Simulation summary

rhombohedral Hf₂Zr₂NbO₁₀ (R3̄m) | DFT (r2SCAN) (remark: doubtful) | density of states within about 0.4 eV of the Fermi level 0.266 states/eV per atom
tetragonal NbWO₅ (I4mm), lattice parameters set to TiWO₅ values | DFT (r2SCAN) | density of states within about 0.2 eV of the Fermi level 0.252 states/eV per atom
hexagonal FeGe (P6/mmm), spins ferromagnetic | DFT (r2SCAN) (remark: doubtful: it includes the strain energy of another functional's geometry) | formation energy 0.04 eV per atom
cubic MoO₂ (Fd3̄m) | rev-vdW-DF2 | volume 11.4 Å³ per atom; vs measured: MoO2 (P21/c): volume 10.83 Å³/atom (diffraction)
rhombohedral Cd₂SSe (R3m), 38% unlike-species pairs, R3m ordering | Stillinger-Weber (force field) | energy relative to the R3m order with 25% unlike pairs 0.001 meV/atom
trigonal MgPbAs₂ (P3m1) | DFT-PBEsol | density of states within about 0.2 eV of the Fermi level 0.132 states/eV per atom
monoclinic BAl₅P₆ (Cm) | DFT-PBE | hole mass (harmonic mean over directions) 0.411 m_e
AlH3 (Pnnm), -4.5% biaxial strain in the (010) plane | DFT-PBEsol | volume 8.9 Å³ per atom; vs measured: unstrained AlH3 (Pnnm): volume 9.52 Å³/atom (293 K, diffraction)
monoclinic GeSi₂N₄ (P2₁/m) | AM05 (remark: doubtful: it includes the strain energy of another functional's geometry) | formation energy -0.90 eV per atom
monoclinic Ga₈Te₃Se₃S₂ (Cm), uniaxial strain ∥ [010]: +1.5% | PBE+D3 | theoretical band gap 0.48 eV
tetragonal Zr₂CS₂ (I4/mmm) | hybrid DFT (HSE06) | theoretical band gap 0.00 eV
Hf3ZrS6Se2 (Pm), +3% biaxial strain in the (001) plane | PET-MAD-S 1.6+D3(BJ) (machine-learned potential) | energy relative to the unstrained cell 18.69 meV/atom | mean in-plane stress, positive in tension 4.153 GPa
tetragonal CuI₂ (P4/mmm) | GFN1-xTB (tight binding) | density of states within about 0.2 eV of the Fermi level 0.470 states/eV per atom | mean Fermi velocity 6.782 10⁵ m/s | elastic constant C11 134.0 GPa | elastic constant C12 44.74 GPa | elastic constant C13 0.87 GPa | elastic constant C33 18.14 GPa
Ba3PbNb2O9 (P63/mmc), +1% biaxial strain in the (0001) plane, other dimensions held | AM05 | theoretical band gap 2.69 eV
CdSn₅O₆, two-dimensional crystal | DFT-PBEsol (remark: doubtful) | electron affinity 3.25 eV
Al4PAs3 (Pmm2) | DFT-PBEsol (remark: without LO-TO splitting) | highest zone-center phonon 413 cm⁻¹